Calculated properties

| crystal | space group | measured | functional | atomic volume [Å^3/atom] |
|---|---|---|---|---|
| SrFe2O4 | Cmcm | SrFe2O4 (P21/c): volume = 14.32 Å³/atom (diffraction) | DFT-r2SCAN | 11 |
| LiBeP | P4/nmm | volume = 13.15 Å³/atom (diffraction) | LAK | 13 |
| PdPtF6 | R-3 | volume = 13.11 Å³/atom (diffraction) | DFT-r2SCAN | 13 |
| LiOsO3 | R-3c | - | DFT-r2SCAN | 10 |
| Ba3ZnON2 | P4/mmm | - | DFT-HSE06 | 22 |
| NaBaNbO4 | P-3m1 | - | DFT-PBE | 18 |
| HfMoO5 | P21/c | - | DFT-r2SCAN | 12 |
| K2HfO3 | C2/m | - | DFT-r2SCAN | 15 |
| LiSnMoF6 | Cm | - | DFT-r2SCAN | 15 |
| Li6PdBr8 | Fm-3m | - | DFT-r2SCAN | 22 |
| NaPd2AlO6 | C2 | - | r2SCAN+rVV10 | 12 |
| La2O2Cl | I4/mmm | - | r2SCAN+rVV10 | 22 |